First-principles data

With PBE, we obtain for MgPtO2 [No. 166] a lattice constant a of 2.972 Å, a lattice constant c of 18.35 Å, a density of 8.922 g/cm³, a mean distance to the nearest neighbour of 1.965 Å and a shortest distance between two atoms of 1.936 Å. With PBE, we obtain for substitutional Zr on the Hf site (Zr_{Hf}) in Hf2CSn MAX phase (6.25% Zr) (remark: doubtful) a density of states within about 0.4 eV of the Fermi level of 0.313 states/eV per atom. Calculations on the (11-20) surface of CuSi2P3 [P3m1] (5.6 Å film) with PBE+D4 yield a density of states within about 0.2 eV of the Fermi level of 0.458 states/eV per atom. Calculations on Ru substituting for Al (site 4 of 4) in Al7InP6As2 [C2] (1 in 14) with B3LYP (remark: doubtful) yield a net spin moment of the cell of 0.999 μB and a largest spin moment on one atom of 0.629 μB. Calculations on Bi2Te3-type diindium tritelluride [No. 166] with PBE+D3(BJ) yield a density of states within about 0.4 eV of the Fermi level of 0.342 states/eV per atom. With LDA, we obtain for a neutral C-on-W antisite defect (C_{W}) in WSiC2 [No. 160] (28-atom cell) a density of states within about 0.4 eV of the Fermi level of 0.381 states/eV per atom. With PBEsol, we obtain for the rutile vanadium(IV) oxide(001) surface [No. 136] (5.6 Å film) a density of states within about 0.2 eV of the Fermi level of 0.510 states/eV per atom, a spin polarisation near the Fermi level of 91.80 % and a largest spin moment on one atom of 1.098 μB. Calculations on the monoclinic indium orthotantalate(010) surface (17.4 Å film) with PW91 yield a surface energy of 0.76 J/m². Measurements on Sc2Si2O7 (C2/m) find a = 6.505, b = 8.501, c = 4.68 Å (295 K, powder X-ray diffraction, on the paper's own axes). With PBE, we obtain for thortveitite (scandium pyrosilicate) [No. 12] a lattice constant a of 6.551 Å, a lattice constant b of 8.575 Å and a lattice constant c of 4.733 Å. With PBE, we obtain for a (010) film of TaW (about 12 Å thick ({110} on the underlying cubic axes), with Nb for the outermost Ta) a work function of 4.61 eV. With PBE, we obtain for a (11-20) film of Al4PAs2Sb (about 8 Å thick (on the ordered crystal's own axes), with N for the outermost Sb) an electron affinity of 3.94 eV. With MACE-MPA-0 (machine-learned potential), we obtain for the (11-20) surface of NiSi2 [P-3m1] (7.1 Å film) a surface energy of 1.18 J/m². Calculations on a (001) film of zinc diphosphide (about 14 Å thick, with As for the outermost P) with PBEsol yield an electron affinity of 3.47 eV. Calculations on a neutral Al vacancy (site 1 of 2) in In3Al2P4As [Cm] (30-atom cell, from the pure elements) with LDA (remark: doubtful) yield a formation energy of 4.15 eV. As measured, Sr (phase not stated) has a work function of 2.59 eV (polycrystal, not well substantiated, thermionic). Calculations on the hcp strontium(10-10) surface [No. 194] (3.6 Å film) with PBEsol yield a work function of 2.66 eV. Calculations on the CoNiGeSi(100) surface [No. 4] (13.7 Å film) with PBE yield a mean distance to the nearest neighbour of 2.312 Å, a distance between the film's outermost nuclei of 13.17 Å and a shortest distance between two atoms of 2.207 Å.